Computed values

HSE12 predicts that a neutral S vacancy (next to 3 Hg and 1 Zn) in MgHg3Zn2S6 in Cm (36-atom cell) has a calculated largest energy gap near the Fermi level of 2.500 eV and a calculated energy gap between occupied and unoccupied states of 2.500 eV.
evGW0@r2SCAN predicts that a Ge-on-Sn substitution (GeSn) in trigonal Ba₃HfSn₂O₉ in P-3m1, #164 (1/6 substitution) has a calculated largest energy gap near the Fermi level of 4.582 eV and a calculated energy gap between occupied and unoccupied states of 4.582 eV.
HSE06 hybrid DFT predicts that neutral P on the As site (PAs) (site 2 of 3) in monoclinic GaAl₅P₃As₃ in Pm, #6 (24-atom supercell) has a calculated largest energy gap near the Fermi level of 2.142 eV and a calculated energy gap between occupied and unoccupied states of 2.142 eV.
optB88-vdW predicts that tetragonal AgAlSiTe₄ in I-4, #82 has a calculated largest energy gap near the Fermi level of 1.383 eV and a calculated energy gap between occupied and unoccupied states of 1.383 eV.
HSE06 hybrid DFT gives tetragonal InAl₂NP₂ in I-4m2, #119 a calculated largest energy gap near the Fermi level of 1.033 eV and a calculated energy gap between occupied and unoccupied states of 1.033 eV.
HSE06 hybrid DFT predicts that a neutral Si-site vacancy (VSi) (site 6 of 9) in monoclinic ordered Sn₀.₀₆₂₅Ge₀.₁₂₅Si₀.₈₁₂₅ in Cm, #8 (32-atom supercell) (remark: doubtful: the cell, or its vacuum, may be too small for this result) has a calculated largest energy gap near the Fermi level of 0.754 eV and a calculated energy gap between occupied and unoccupied states of 0.754 eV.
r2SCAN+D4 predicts that monoclinic K₂TeBr₆ in P2₁/c, #14 has a calculated largest energy gap near the Fermi level of 2.631 eV and a calculated energy gap between occupied and unoccupied states of 2.631 eV. When it is measured, the optical gap is 2.17 eV (optical).
r2SCAN0 gives a neutral Ar interstitial in NaCuZr2F11 in P-1 (30-atom cell) (remark: doubtful) a calculated largest energy gap near the Fermi level of 6.629 eV.